When FeP4 (monoclinic, P21/c) is measured, the band gap is 0.32 eV (300 K, thermal gap, twice the resistivity activation energy, resistivity vs temperature).
Task: estimate the HSE result for FeP4 [P21/c].
Answer: calculated minimum direct band gap 1.83 eV

Q: What does r2SCAN+rVV10 give for trigonal ordered K₀.₅Li₁.₅Se [P3̄m1]?
A: The magnetic moment per atom is 0.00 μB per atom.

Q: What does HSE06+D3 give for orthorhombic SiAsH [Pnma]?
A: The calculated minimum direct band gap is 2.30 eV, the density is 3.55 g/cm³ and the formation energy with respect to competing phases is 29 meV/atom.

Q: What does phonons alone in r2SCAN, at 300 K give for Th2PbBiPo2 [P-4m2]?
A: The electron mean free path λ at 300 K (r2SCAN) is 13.4 nm.

Task: estimate the GGA-PBEsol result for orthorhombic LiMoO₃ [Pnma] (wavelength: 633, thickness: 10).
Answer: lowest of the three principal plasma energies 4.64 eV, ratio of the second-largest to the largest principal plasma energy 0.93, spectral width of the transparent region above the lowest plasmon frequency 1.18 eV, spectral reflectance at 633 nm 20 %, localised surface plasmon Q factor (−ε1/ε2) for 633 nm light 0.03 and color coordinate L* 30

Q: What does r²SCAN give for hexagonal Th₃OsGa₂Al₃ [P6̄2m]?
A: The 300 K resistivity of 8-nm-wide square nanowires calculated with the r²SCAN functional is 54.4 μΩ·cm.

Q: What does GGA-PBEsol give for tetragonal YNiSi [I4₁md] (wavelength: 633, thickness: 10)?
A: The lowest of the three principal plasma energies is 3.96 eV, the ratio of the second-largest to the largest principal plasma energy is 1, the spectral reflectance at 633 nm is 62 %, the localised surface plasmon Q factor (−ε1/ε2) for 633 nm light is 0.58, the color coordinate L* is 80 and the CIE a* is -3.

Experimentally, BiSbO4 (C2/c) has a static permittivity of 20.1 (powder, dielectric measurement at 1 MHz).
Task: estimate the HSE result for kyawthuite (BiSbO₄) [C2/c].
Answer: static dielectric constant ε0 18.4

Q: What does isotropic Eliashberg theory in PBEsol give for tetragonal YbZr₃Ag₂ [P4/mmm]?
A: The superconducting transition temperature from isotropic Eliashberg theory is 1.8 K.

Q: What does phonons alone in r2SCAN, at 300 K give for LuPaPt4 [I4mm]?
A: The electron mean free path λ at 300 K (r2SCAN) is 15.3 nm.

Task: estimate the r2SCAN+rVV10, from the Fermi surface result for rhombohedral InTa₂S₄ [R3̄m].
Answer: average unscreened plasma frequency 3.39 eV

Q: What does r2SCAN+rVV10 give for monoclinic KB₂F₇ [C2]?
A: The density is 2.22 g/cm³ and the cohesive energy (E_coh) is 5.12 eV atom⁻¹.

Task: estimate the GGA-PBEsol result for tetragonal LaRh₂Si₂ [I4/mmm].
Answer: formation energy -1.11 eV atom⁻¹

Q: What does a relaxation time of 10 fs in r2SCAN with spin-orbit coupling give for Sc2S2BrCl [Pmm2]?
A: The n-type PF_max (600 K, τ = 10 fs) is 54.5 μW/(cm K²) and the (S²σ)_max for hole doping (CRTA, τ = 10 fs, T = 600 K) is 15.2 μW/(cm K²).

Q: What does r2SCANh give for orthorhombic InAlSiO₄ [Pna2₁]?
A: The formation energy is -2.69 eV atom⁻¹.

Task: estimate the r2SCAN+D4 result for orthorhombic PtUO₄ [Immm].
Answer: magnetic moment per atom 0.00 μB per atom

Q: What does HSE give for cubic PbPtTe [P2₁3]?
A: The calculated Eg is 0.00 eV.

Q: What does r2SCAN with independent particles and HSE06's gap, at 589 nm give for cubic Zn₂Mo₃O₈ [P2₁3]?
A: The birefringence at 589 nm (if below the direct band gap) is 0.000 and the index of refraction at λ = 589 nm (if hν is below the direct bandgap) is 3.11.

When CuN3 (I41/a) is measured, the band gap is 4.17 eV.
Q: What does HSE give for CuN3 [Cmcm]?
A: The calculated Eg is 2.12 eV.

Task: estimate the r2SCAN+rVV10 result for rhombohedral ordered Cs₀.₅Rb₀.₅I [R3̄m].
Answer: density 3.74 g/cm³, formation energy with respect to competing phases 22 meV/atom and cohesive energy (E_coh) 2.86 eV atom⁻¹

Q: What does r2SCAN, from the optical spectrum give for hexagonal YPd₂In [P6₃/mmc]?
A: The plasma frequency of the Drude term is 4.84 eV.

Task: estimate the r2SCAN+rVV10 result for tetragonal NaTlS [P4/nmm].
Answer: m*_DOS,e 0.73 mₑ, electron effective mass in the lightest direction 0.29 mₑ, maximum directional electron effective mass 0.30 mₑ, CB to CB+1 separation ΔE at the CBM k-point 0.76 eV, hole DOS mass 5.49 mₑ and lowest hole effective mass in any crystal direction 0.99 mₑ

Q: What does r²SCAN give for tetragonal Rb₂ZnSnS₄ [I4̄]?
A: The magnetic moment per atom is 0.00 μB per atom.

Q: What does anisotropic Eliashberg theory in PBEsol give for cubic RuPdBe₂ [Fm3̄m]?
A: The superconducting transition temperature from anisotropic Eliashberg theory is 0.2 K.